DFT results

* quartz-type GeO2, +0.8% uniaxial strain along [1-100]: PBEsol atomic volume 13.7 Å³ per atom [experiment: unstrained GeO2 (P3221): volume 13.53 Å³/atom (diffraction)]
* hexagonal Fr6S2IBr (P-6m2): HSE06 atomic volume 56.6 Å³ per atom
* trigonal BiMgAu (P3m1): LDA atomic volume 22.7 Å³ per atom
* paraelectric Al2BaO4, -1.5% uniaxial strain along [1-100]: r2SCAN atomic volume 14.8 Å³ per atom [experiment: unstrained Al2BaO4 (P6322): volume 14.82 Å³/atom (diffraction)]
* C11b AlCr2 (I4/mmm), +2% uniaxial strain along [100]: BEEF-vdW atomic volume 12.7 Å³ per atom
* monoclinic Al3In3P5Sb (Cm): r2SCAN atomic volume 24.4 Å³ per atom
* MgTi5 (P-6m2): HSE03 atomic volume 17.9 Å³ per atom
* trigonal Al2Ga2N3As (P3m1), +2% biaxial strain in the (0001) plane: rMS-RPBEl atomic volume 13.8 Å³ per atom
* orthorhombic In3NAs2 (Imm2): HISS atomic volume 22.8 Å³ per atom
* orthorhombic Bi2CsF7 (Cmmm), +0.75% uniaxial strain along [001]: r2SCAN atomic volume 19.7 Å³ per atom
* rhombohedral In2Au3Sc2 (R-3m): r2SCAN atomic volume 21.2 Å³ per atom
* orthorhombic InAl3AsBi3 (Amm2): HISS atomic volume 30.4 Å³ per atom
* orthorhombic MgCaSrP2 (Cmc21): PBEsol atomic volume 24.2 Å³ per atom
* tetragonal AgRhW2 (I4/mmm): r2SCAN atomic volume 15.3 Å³ per atom
* triclinic B2Al2NAs2P (P1): r2SCAN atomic volume 14.3 Å³ per atom
* δ-Al3Ni2 (P-3m1): r2SCAN atomic volume 13.5 Å³ per atom
* monoclinic GaAlHgSe2 (C2/m): r2SCAN atomic volume 27.9 Å³ per atom
* tetragonal Bi2O2Se (I4/mmm), at 5 GPa: LDA atomic volume 16.8 Å³ per atom [experiment: Bi2O2Se (I4/mmm) at ambient pressure: volume 18.49 Å³/atom (diffraction)]
* trigonal Hg2Cd3MgS6 (P3m1), +0.8% uniaxial strain along [11-20]: HSE06 atomic volume 25.3 Å³ per atom
* trigonal Mo2Ta2S7Se (P3m1): r2SCAN+D3(BJ) atomic volume 19.0 Å³ per atom
* monoclinic Al2Se3 (Cc): AM05 atomic volume 25.2 Å³ per atom [experiment: volume 24.63 Å³/atom (diffraction)]
* ScNbS4 (P2/c): HSE06 atomic volume 21.2 Å³ per atom
* AuAlS2 (P2/c), +0.75% uniaxial strain along [001]: PBEsol atomic volume 18.5 Å³ per atom
* TeAt (P-1): r2SCAN+D3(BJ) atomic volume 48.2 Å³ per atom
* TiMoTe4 (P-6m2): r2SCAN+rVV10 atomic volume 26.7 Å³ per atom
* NbTi2C2N (P3m1): r2SCAN atomic volume 10.3 Å³ per atom
* rhombohedral SnZnF6 (R-3), -3% biaxial strain in the (0001) plane: r2SCAN atomic volume 12.7 Å³ per atom [experiment: unstrained SnZnF6 (R-3): volume 13.55 Å³/atom (diffraction)]
* tetragonal Ac2SeSCl2 (P-4m2): PBEsol atomic volume 29.1 Å³ per atom
* chalcopyrite SnZnN2 (I-42d): r2SCAN atomic volume 13.5 Å³ per atom
* Cd3S2Se (Immm), at 1.5 GPa: HSE06 atomic volume 20.8 Å³ per atom
* orthorhombic InYO3 (Pnma), -0.8% biaxial strain in the (010) plane: r2SCAN atomic volume 12.9 Å³ per atom [experiment: unstrained InYO3 (P63cm): volume 13.86 Å³/atom (diffraction)]
* L12 Ir3Ti, -1% biaxial strain in the (111) plane: MS2 atomic volume 13.8 Å³ per atom [experiment: unstrained Ir3Ti (Pm-3m): volume 14.21 Å³/atom (diffraction)]